Within PET-MAD-S 1.6 (machine-learned potential), Cu2 O3 Sr1 (Pmmn, #59) ((010) plane strained biaxially by +0.8%) is found to have an atomic volume of 13.3 Å^3/atom.
L12 Pt3Sn (Pm-3m) (+1% uniaxial strain along [111]) was studied in vdW-DF-cx, where its atomic volume equals 16.4 Å^3/atom. Experiment gives unstrained Pt3Sn (Pm-3m) a volume of 16.00 Å³/atom (diffraction).